Computed values

cubic Sn2Ir (space group Fm-3m), Pt_{Sn} defect, site fraction 1/16; TM; DOS near E_F (about ±0.4 eV): 0.452 states/eV per atom
rhombohedral AlLaO3, Nb_{Al} defect, site fraction 1/8; r²SCAN+D3(BJ); net spin magnetic moment per cell: 2 Bohr magnetons; largest atomic spin magnetic moment: 0.920 Bohr magnetons
orthorhombic NiInO3 (001) surface (space group Pnma), 10.2 Å thick film; r2SCAN; average nearest-neighbor distance: 1.952 Å; z_max − z_min of the slab's atomic positions: 9.302 Å; minimum atomic pair distance r_min: 1.874 Å
orthorhombic KAs (001) surface (space group P2_12_12_1), 11.5 Å thick film; WC (remark: doubtful: it includes the strain energy of another functional's geometry); surface energy σ: 0.23 J m⁻²
tetragonal AlNiPd4P (space group P4/mmm), Zn_{Pd} defect, site fraction 1/16; r2SCAN; DOS near E_F (about ±0.4 eV): 0.316 states/eV per atom
monoclinic CuFeZr3 (100) surface (space group C2/m), 7.8 Å thick film; r2SCAN; DOS near E_F (about ±0.2 eV): 1.000 states/eV per atom
AuPtCa4, (101) slab, thickness ≈ 12 Å, indexed as {111} in the underlying cubic cell; HSEsol+SOC; calculated electronic band gap: 0.00 eV
orthorhombic PdY2Ge (010) surface (space group Amm2), 5.8 Å thick film; HSE12; work function φ: 3.66 eV
Ga2B4AsSb5 (space group Pmm2); r2SCAN; cell volume per atom: 20.5 Å3/atom
Rb2NbO3F, (100) film, about 10 Å thick, with Na for the outermost Rb; optB88-vdW; ionisation energy: 5.02 eV
tetragonal AlNiTi2 (100) surface (space group I4/mmm), 10.3 Å thick film; HSE06 (remark: doubtful: it includes the strain energy of another functional's geometry); surface energy σ: 1.92 J m⁻²
GaS (space group R-3m), Ru substituting for S, 1 in 14; r²SCAN+rVV10; calculated largest energy gap near the Fermi level: 0.693 eV; calculated energy gap between occupied and unoccupied states: 0.368 eV [expt.: GaS (3-layer polytype, R-3m): band gap 2.55 eV (film, room-temperature photoluminescence)]
tetragonal Al3Mo5 (space group I4/mcm); EAM (force field); bulk elastic modulus: 195 GPa
La3In3Ga (space group P-1), neutral In-on-Ga antisite, 28-atom cell, from the pure elements; PBEsol; ΔE_f: 0.26 eV
Hf3Fe2In (space group P4/mmm), (101) surface, 11.7 Å film; PBEsol; work function φ: 3.81 eV
tetragonal ZnLaSi (100) surface (space group I-4m2), 8.5 Å thick film; PBEsol; surface energy σ: 1.38 J m⁻²
monoclinic Ta2Zr4Si5 (space group C2/m); SCAN; DOS near E_F (about ±0.4 eV): 0.431 states/eV per atom
tetragonal Ir2RuW3 (110) surface (space group P4/mmm), 7.8 Å thick film; r²SCAN+SOC; DOS near E_F (about ±0.2 eV): 0.937 states/eV per atom
clinopyroxene MgGeO3; SOGGA11; calculated largest energy gap near the Fermi level: 3.393 eV; calculated energy gap between occupied and unoccupied states: 3.393 eV [expt.: MgGeO3 (Pbca): optical gap 5.68 eV (polycrystal, 295 K, diffuse reflectance)]
tetragonal AgW4 (space group I4/m), Pd_{Ag} defect, site fraction 1/5; r2SCAN; lattice parameter a: 7.087 Å; unit-cell parameter c: 3.205 Å; average of the 14 shortest interatomic distances from the doping site: 2.947 Å; relative variation of the volume per atom: -0.482 %
Hf3Ti2S4Se6 (space group Cm), sheet, 1 layer; mBEEF; conduction band minimum below the vacuum level: 5.59 eV
V2TiMoO8 (space group Immm), (001) surface, 9.8 Å film; LDA; DOS near E_F (about ±0.2 eV): 0.523 states/eV per atom; near-E_F spin polarization: 28.27 %; largest atomic spin magnetic moment: 1.397 Bohr magnetons
rock-salt NpTe; HSE12s; calculated electronic band gap: 0.00 eV
tetragonal Ag3LiCl4 (space group I-42m); r2SCAN; cell volume per atom: 24.9 Å3/atom
Sn3GeO8 (space group C222); LDA; calculated largest energy gap near the Fermi level: 1.454 eV; calculated energy gap between occupied and unoccupied states: 1.454 eV
orthorhombic CoHfSr4O8 (space group Cmmm), neutral O_{i} defect, calculated in a cell of 28 atoms; r2SCAN; net spin magnetic moment per cell: 2 Bohr magnetons; largest atomic spin magnetic moment: 0.848 Bohr magnetons
trigonal Cu3YP2 (space group P-3m1), Zn_{Cu} defect (7-fold site), x_Zn = 16.7%; optB88-vdW; DOS near E_F (about ±0.4 eV): 0.234 states/eV per atom
Pd3Te4 (space group I41/amd), Ni substituting for Pd (4-fold site), 1 in 12; PBEsol; DOS near E_F (about ±0.4 eV): 0.565 states/eV per atom
TaGe2 (space group P6222), Ni substituting for Ge (site 2 of 2), 16.7% Ni; r²SCAN+SOC; DOS near E_F (about ±0.4 eV): 0.556 states/eV per atom
tetragonal AgPdZr4 (110) surface (space group P4/mmm), 9.3 Å thick film; r²SCAN+SOC (remark: doubtful: it includes the strain energy of another functional's geometry); surface energy σ: 1.82 J m⁻²
tetragonal Ti3ZrN4 (100) surface (space group I4/mmm), 6.5 Å thick film; SevenNet-0 (machine-learned potential); surface energy σ: 1.35 J m⁻²
Y2Pt3Cu (space group P63/mmc), (10-10) surface, 9.4 Å film; HSE06; work function φ: 3.40 eV